Calculated properties

crystal & functional & remark & top optical phonon [cm-1] & lab value \\
\hline
alpha-GaN & GFN1-xTB (tight binding) & without LO-TO splitting & 461 & highest zone-centre phonon = 692 cm⁻¹ (300 K, inelastic x-ray scattering) \\